Computed values

| crystal | symmetry | case | method | remark | result | observed |
|---|---|---|---|---|---|---|
| B₂NP | #38 | at 2 GPa | r2SCAN+D4 | - | volume 12 Å³/atom | - |
| manganese(II) chloride | #12 | +2% uniaxial strain along [100] | vdW-DF-cx | - | net moment 0.0 μB/atom | - |
| NbBiLi₂O₆ | #38 | +3% uniaxial strain along [010], other dimensions held | LAK | - | calculated smallest direct gap 0.877 eV | - |
| sodium niobate | #221 | - | PBE | - | volume 13 Å³/atom | volume 12.24 Å³/atom (diffraction) |
| Cr₃BiF₁₂ | #229 | - | PBE+U | - | calculated gap between filled and empty bands at the mesh's k-points, which can be wider than the band gap (0 if under 0.1 eV) 2.71 eV | - |
| ordered Cd₀.₂₅Zn₀.₇₅Se₀.₅Te₀.₅ | #6 | at 1 GPa | PBEsol | doubtful | hole mass (harmonic mean over directions) 0.455 m_e | - |
| CrZrCaSrO₆ | #47 | - | CHGNet 0.3.0 (machine-learned potential) | - | volume 13 Å³/atom | - |
| Fe₂Lu₂O₅ | #55 | - | PBE+U | - | energy of formation -2.7 eV/atom | - |
| zinc-blende ZnS | - | - | r²SCAN | - | energy of formation -1.0 eV/atom | formation enthalpy -205.98 kJ/mol (298 K, more stable of two crystalline forms) |
| SnSiO4 | F-43m | - | RPBE | - | calculated band gap 3.1 eV | - |
| PtTi₃Si₄ | #6 | +2% biaxial strain in the (001) plane, other dimensions held | PBEsol | - | density of states within about 0.2 eV of the Fermi level 0.668 states/eV per atom; mean in-plane stress, positive in tension 6.771 GPa | - |
| CaH₂O₂ | - | two-dimensional crystal | HSE06@PBE | - | ionization energy 6.4 eV | - |
| chalcopyrite beryllium silicon nitride | - | +1.6% uniaxial strain along [001] | PBEsol | - | lattice constant a 4.032 Å; lattice constant c 8.260 Å; density 3.220 g/cm³; mean distance to the nearest neighbour 1.756 Å; shortest distance from Be to its first shell of neighbours 1.769 Å; longest distance from Be to its first shell of neighbours 1.769 Å | unstrained BeSiN2 (wurtzite, P63mc): density 3.24 g/cm³ (X-ray density) |
| SnSi₅Ge₅C | #6 | -1% uniaxial strain along [100] | PBEsol | - | lattice constant a 6.591 Å; lattice constant b 3.833 Å; lattice constant c 9.541 Å; density 4.369 g/cm³; mean distance to the nearest neighbour 2.254 Å; shortest distance from Sn to its first shell of neighbours 2.217 Å | - |
| VZrSi₂ | #47 | - | PBE | - | energy of formation -0.3 eV/atom | - |
| ordered Ge₁.₅Si₁.₅N₄ | #146 | - | MACE-MPA-0 (machine-learned potential) | - | energy of formation -0.5 eV/atom | - |
| InCsS₂ | #140 | - | HSE06@PBE | - | calculated band gap 3.1 eV | - |
| ordered W₀.₅Mo₀.₅O₃ | #85 | +2.4% biaxial strain in the (001) plane | HSE06@PBE | - | calculated band gap 1.8 eV | - |
| HfTiN2 | P-6m2 | -1% uniaxial strain along [1-100] | PW91 | - | density of states within about 0.2 eV of the Fermi level 0.275 states/eV per atom | - |
| Cu₃Ni₂ | #12 | -2.4% biaxial strain in the (001) plane | PBE | - | volume 11 Å³/atom | - |
| CdSnO2 | P4mm | - | LDA | - | calculated band gap 0.3 eV | - |
| NiSi2 | Fm-3m | at 12 GPa | PET-MAD-S 1.6 (machine-learned potential) | - | volume 12 Å³/atom | NiSi2 (Fm-3m) at ambient pressure: volume 13.17 Å³/atom (diffraction) |
| sylvite (potassium chloride) | - | - | r2SCAN+rVV10 | - | bulk modulus 21 GPa | bulk modulus 17 GPa (sylvite, 298 K) |
| Cd2MnSeTe2 | Imm2 | -3% biaxial strain in the (001) plane | r²SCAN | - | largest spin moment on one atom 4.286 μB | - |
| AlBN₂ | #51 | - | HSE06@PBE | - | calculated smallest direct gap 4.017 eV | - |
| In2Al3PAs4 | Cm | - | r²SCAN | - | volume 24 Å³/atom | - |
| fcc copper | - | - | GFN1-xTB (tight binding) | - | bulk modulus 72 GPa | bulk modulus 137.8 GPa |
| ordered PtNiGe₀.₅Si₁.₅ | #6 | - | WC | doubtful: it includes the strain energy of another functional's geometry | energy of formation -0.5 eV/atom | - |
| Pb₃S₂Se | #139 | +0.5% biaxial strain in the (001) plane | PBEsol | - | lattice constant a 4.246 Å; lattice constant c 17.89 Å; density 7.874 g/cm³; mean distance to the nearest neighbour 2.946 Å; shortest distance from Se to its first shell of neighbours 3.003 Å; longest distance from Se to its first shell of neighbours 3.039 Å | - |
| ordered W₀.₅Mo₀.₅SSe | #187 | +0.5% biaxial strain in the (0001) plane | PBE+D3(BJ) | doubtful | static permittivity 13 | - |
| CrCuKN₂ | #115 | - | PBE | - | energy of formation 0.0 eV/atom | - |
| V₂TiLiO₆ | #8 | - | PBE | - | largest spin moment on one atom 1.664 μB | - |